GGA-PBEsol gives α-AlF₃ (No. 167) a volume of 11.1 Å³ per atom. Experiment gives it a volume of 10.92 Å³/atom (diffraction).
r²SCAN gives gamma-TaNO ((001)-plane biaxial strain: +1.6%) a volume of 13.8 Å³ per atom. As measured, unstrained TaNO (C2/m) has a volume of 13.51 Å³/atom (diffraction).
PET-OMat-S (machine-learned potential) gives trigonal MgZn₅O₆ (No. 156) ((0001)-plane biaxial strain: -1%) a volume of 12.2 Å³ per atom.
GGA-PBEsol gives ThCr2Si2-type BaRu₂As₂ (No. 139) a volume of 20.8 Å³ per atom.
SevenNet-0 (machine-learned potential) predicts that HfZr2TiO8 (P-4m2) has a volume of 11.2 Å³ per atom.
EAM (force field) gives monoclinic Co₂Ni₃Cu₂ (No. 8) a volume of 11.2 Å³ per atom.
GGA-PBE gives RhPt (R-3m) (-1.6% biaxial strain in the (0001) plane) a volume of 14.6 Å³ per atom.
rigid-ion Morse (force field) predicts that tetragonal Ba₂SrZr₃O₉ (No. 123) has a volume of 14.6 Å³ per atom.